{"compound": "K–Ni pair (neutral atoms, isolated)", "system": "lowest-energy state found, classical scattering from the repulsive branch, as a function of c.m. collision energy", "method": "scalar-relativistic PBE0", "remark": "not checked against measurements", "momentum-transfer cross section (at 100 eV) [Å²]": 3.02, "momentum-transfer cross section (at 300 eV) [Å²]": 1.82, "momentum-transfer cross section (at 1000 eV) [Å²]": 0.986, "momentum-transfer cross section (at 3000 eV) [Å²]": 0.480}
{"compound": "amorphous Ga-Zn oxide (Ga:Zn = 1:5)", "system": "O atom (bonded to 2 Ga and 1 Zn; 3.72 Å from the defect) at an O vacancy (charge +2; the missing O was bonded to 4 Zn; nearest metals Zn at 2.3 Å, Zn at 2.7 Å, Zn at 2.8 Å, Zn at 3.4 Å and Zn at 3.7 Å)", "method": "r2SCAN", "remark": "not checked against measurements; a learned potential made the glass; without the cell's charged background, about 0.2 eV higher per unit of positive charge; with the core hole its sign may differ", "initial-state O 1s binding-energy shift (relative to its element's mean in the defect-free film) [eV]": 0.20, "initial-state O 1s binding-energy shift (relative to the same atom without the defect) [eV]": -0.02}
{"compound": "Hf0.25Zr0.75O2:Ce (3.12 cat%) in the monoclinic P21/c phase", "system": "cell and ions relaxed to zero stress, single Zr24Hf7CeO64 SQS cell", "method": "r2SCAN+rVV10", "shortest edge of the pseudocubic cell [Å]": 5.133, "middle edge of the pseudocubic cell [Å]": 5.233, "longest edge of the pseudocubic cell [Å]": 5.291}
{"compound": "α-quartz silicon(IV) oxide", "system": "vacancy on the silicon sublattice adjacent to fluorine substituting for oxygen, charge -2, spin 1/2, about C1 symmetry, nucleus: O with 2 Si at 1.61 to 1.65 Å, 2.64 Å from the atom with the most spin", "method": "DD-PBE0 on HSE06 geometries", "remark": "HSE06, which gave the structure, may spread the hole too far", "isotropic ¹⁷O hyperfine coupling a [MHz]": -13.9, "axial ¹⁷O hyperfine coupling b (A∥ = a + 2b) [MHz]": -2.44, "quadrupole coupling eQVzz/h of ¹⁷O [MHz]": -5.83, "net spin on the atom (in its Voronoi cell) [electrons]": 0.013}
{"compound": "near-interfacial N-DB (backed by 2 Si, F added) in the Si3N4/Si(001) stack", "system": "0.6 Å deep in a-Si3N4, measured from interface 2", "method": "HISS", "remark": "one site in one model; the site was built around H, so may be tight; a lower structure may be missing; not checked against measurements", "passivation reaction energy (negative if exothermic) exchanging atoms with F2 molecules (Fermi level at mid-gap of Si) [eV]": 0.32, "passivation reaction energy (negative if exothermic) from HF, releasing 1/2 H2 (Fermi level at mid-gap of Si) [eV]": 3.36}
{"compound": "self-trapped holes (a peroxide at charge +2) in amorphous In-Ga-Zn oxide (In:Ga:Zn = 2:1:1)", "system": "on atoms within a few Å of an O site at the top of the valence band, originally bonded to Zn at 1.98 Å, In at 2.15 Å, In at 2.17 Å, In at 2.32 Å", "method": "HSE06 (relaxed in HSE06)", "remark": "a learned potential made the glass; not checked against measurements, and a related check on crystals missed; one site in one model", "transition level below conduction band (+2/0) [eV]": 1.14, "transition level above valence band (+2/0) [eV]": 1.08}
{"compound": "a single Cu adatom at a B step (with a triangular microfacet), with Co in every second site of its edge, of Cu(111)", "method": "transition-state theory on r2SCAN+rVV10 with PBEsol's prefactor", "remark": "this method missed its lab check on barriers; the added element's arrangement is assumed; the prefactor is assumed, and may be tenfold off; only a scale, as the barrier is under 3 kT", "rate per path of descending the step by exchange (100 °C) [s⁻¹]": 1.7e+11, "rate per path of descending the step by exchange (250 °C) [s⁻¹]": 3.5e+11, "rate per path of descending the step by exchange (400 °C) [s⁻¹]": 5.2e+11}
{"compound": "Ti-alloyed polar Pca2₁ HfO2 with Ti on 6.25% of cation sites", "system": "(111) film, +1% biaxial strain, Hf30Ti2O64 SQS cell, homogeneous polarization switching via the tetragonal phase", "method": "HSE06 on r2SCAN+rVV10 geometries", "remark": "the tetragonal structure is distorted", "theoretical band gap (at the transition state) [eV]": 4.92}
{"compound": "the third intermediate in the aqueous cleavage of the Si-N bond of SiF3-N(SiH3)2 (a cluster model of silicon nitride) by water (helped by H2SO4)", "system": "3 further explicit waters, etchant at 1 mol/L, its parts already together, associative path; at this point: adduct", "method": "ωB97M-V/SMD//B3LYP-D4", "Si-N Wiberg bond order (bond to the leaving group)": 0.47, "intrinsic atomic orbital charge on the central Si [e]": 1.91, "intrinsic atomic orbital charge on the leaving N [e]": -1.09}
{"compound": "breaking of the Si-O bond in a cluster model of SiO2, Si(OH)2F-OSi(OH)3, on reaction with H3PO4 in the aqueous phase", "system": "3 extra explicit H2O, [etchant] = 1 M, associative alternative to the lowest pathway found", "method": "LC-ωPBE-D3(BJ)/SMD//B3LYP-D4", "remark": "this method missed its lab check", "Gibbs energy barrier at 25 °C (largest rise from the reactants or any minimum reached first) [kJ/mol]": 59.8}
{"compound": "Co", "space_group": "Fm-3m", "system": "interstitial O, ferromagnetic, most stable site, O next to 6 Co, O taken from O2 gas", "method": "r2SCAN on rescaled RPBE geometries", "remark": "the same calculation in RPBE missed its lab check on heats of solution; this functional tends to overestimate metals' moments", "solution energy (without zero-point energy) [eV]": -0.29, "solution energy (with zero-point energy from RPBE) [eV]": -0.27}
{"compound": "gas-phase dissociative electron attachment e⁻ + AlMe(Me-amd) → Al(Me-amd)⁻ + CH3", "system": "Me-amd: N,N'-dimethylacetamidinato", "method": "r2SCAN-D4//ωB97X-D3(BJ)", "remark": "not checked against measurements", "thermochemical threshold energy at 0 K [eV]": 2.23}
{"compound": "CdCl2-type nickelous iodide", "space_group": "No. 166", "method": "r2SCAN+rVV10//rev-vdW-DF2", "remark": "open d shells are described poorly without a U; only collinear orders in a small cell were searched", "net magnetic moment per formula unit [μB]": 0.00, "largest atomic moment [μB]": 1.39, "observed": "ordered moment 1.6 μB (for Ni, 4.2 K, neutron diffraction)"}
{"compound": "one H2 molecule on free-standing monolayer h-BN with a ten-atom hole (two fused rings) whose 8 rim atoms each carry one H", "system": "the relaxed defect's two sides differ, and one is called the upper", "method": "r2SCAN+rVV10", "remark": "r2SCAN+rVV10 missed its lab check on the few such cases measured", "energy relative to the free gas (at the transition state for passing through) [eV]": 0.056, "adsorption energy (in its physisorption well on the upper side, negative if bound) [eV]": -0.057, "barrier to pass through the sheet from its physisorption well on the upper side [eV]": 0.112}
{"compound": "amorphous WO3 with 4.1 OH per nm² (a model of tungsten's native oxide)", "system": "reaction Ru(tmm)(CO)3 → Ru(tmm)(CO)2* + CO (Ru(tmm)(CO)3 = tricarbonyl(trimethylenemethane)ruthenium) at a full inhibitor layer of butylphosphonic acid (bound by BuPO3H2 + OH* → PC4H10O3* + H2O; 1.4 per nm²), 1.46 nm² cell", "method": "rev-vdW-DF2//r2SCAN+rVV10", "remark": "not checked against measurements; an unconfirmed saddle; one patch of a glass that a learned potential made", "transition-state energy (relative to the separated reactants) [eV]": 1.16, "activation barrier (from the adsorbed state) [eV]": 1.79, "shift of the transition-state energy by the inhibitor (inhibited less uninhibited surface, each at its best site) [eV]": 0.10}
{"compound": "diffusion of the Al interstitial or interstitialcy along the Σ5 (001) twist grain boundary in diamond-cubic Si", "system": "charge +1", "method": "HSE06", "remark": "not checked against measurements; no finite-size charge correction; not relaxed in its magnetic state", "migration barrier in the easiest direction minus the bulk's [eV]": 0.40}
{"compound": "breaking of the Ga-O bond in a cluster model of Ga2O3, GaF2(H2O)-OGa(OH)2(H2O), on reaction with HF in the aqueous phase", "system": "3 additional explicit water molecules, 1 M etchant, pathway in which the metal first binds the incoming group", "method": "PBE0-D3(BJ)/SMD//B3LYP-D4", "remark": "this method missed its lab check; the metal has fewer neighbors than in many solids, so may react far more easily than its film; the metal may hold too few waters; ωB97M-V's barriers on metals are below measured ones; forms with a further bridge, which can be much lower, were left out", "Gibbs energy barrier at 25 °C (largest rise from the reactants or any minimum reached first) [kJ/mol]": 23.4, "log10 of the Eyring rate per bond in s⁻¹ (25 °C, 1 mol/L of etchant)": 8.7}
{"compound": "gas-phase dissociation TeH(NEtMe) → Te(NEtMe) + H", "method": "B2GP-PLYP-D3(BJ)//ωB97X-D3(BJ)", "remark": "not checked against measurements", "bond dissociation energy at 0 K [eV]": 2.40}
{"compound": "non-crystalline InGaZnO4", "system": "Ga atom (neighbours O at 1.82, 1.84 and 1.90 Å; nearest metal In at 3.11 Å; 1.85 Å from the defect) with the most spin in its sphere at an O vacancy (charge +1; the missing O was bonded to 2 In and 1 Ga; nearest metals Ga at 1.9 Å, In at 2.1 Å, In at 3.0 Å, Ga at 3.7 Å and Ga at 3.7 Å)", "method": "HSE06 on r2SCAN geometries", "remark": "not checked against measurements; a learned potential made the glass; it may ionize in a larger cell; this method's Ga and In couplings were 30 to 70% too small in two measured radicals; the isotropic part lacks core polarization; this form is never the stable one in HSE06", "isotropic ⁶⁹Ga hyperfine coupling [MHz]": 2070, "principal ⁶⁹Ga hyperfine value (smallest in size) [MHz]": 2009, "principal ⁶⁹Ga hyperfine value (middle in size) [MHz]": 2011, "principal ⁶⁹Ga hyperfine value (largest in size) [MHz]": 2189}
{"compound": "gas-phase dissociative ionization e⁻ + SnH3(tBu) → SnH3⁺ + tBu + 2 e⁻", "method": "B2GP-PLYP-D3(BJ)//ωB97X-D3(BJ)", "remark": "not checked against measurements", "thermochemical threshold energy at 0 K [eV]": 10.10}
{"compound": "ZrCp(NMe2)3 adsorbed on bare Ti(0001)", "system": "coverage 0.84 per nm², intact", "method": "r2SCAN+rVV10", "remark": "this method missed its lab check; the slab's magnetism is unchecked; the slab's magnetism is probably much exaggerated; at best metastable, as a reacted form is lower in r2SCAN+rVV10", "adsorption energy (negative if bound) [eV]": -3.18}
{"compound": "the gas-phase dissociative ionization e⁻ + C4H2 → C2H⁺ + C2H + 2 e⁻", "system": "parent molecule: butadiyne", "method": "CCSD(T)//ωB97X-D3(BJ)", "thermochemical threshold energy at 0 K [eV]": 18.53}
{"compound": "the gas-phase reaction [La(tBu)3]2 → 2 La(tBu)3", "method": "ωB97M-V//PBE0-D3(BJ)", "remark": "not checked against measurements", "dissociation enthalpy at 298 K [kJ/mol]": 189.8, "Gibbs energy of reaction at 298 K and 1 bar [kJ/mol]": 113, "Gibbs energy of reaction at 500 K and 1 bar [kJ/mol]": 61, "Gibbs energy of reaction at 700 K and 1 bar [kJ/mol]": 11}
{"compound": "the gas-phase ligand exchange Al(CH3)2Cl + Zn(C2H5)2 → Al(C2H5)(CH3)2 + Zn(C2H5)Cl", "method": "collision-limit rate theory on ωB97M-V//ωB97X-D3(BJ)", "remark": "not checked against measurements; no saddle was found, and the real rate may be far lower", "log10 of an upper bound on the reaction probability per collision (100 °C, high-pressure limit)": -1.6, "log10 of an upper bound on the reaction probability per collision (200 °C, high-pressure limit)": -1.3, "log10 of an upper bound on the reaction probability per collision (300 °C, high-pressure limit)": -1.1, "log10 of an upper bound on the reaction probability per collision (400 °C, high-pressure limit)": -0.9}